First-principles data

At the DFT-PBEsol level, dhcp La [P63/mmc, No. 194] shows a volume of 34 Å³ per atom. As measured, it has a volume of 37.42 Å³/atom (diffraction).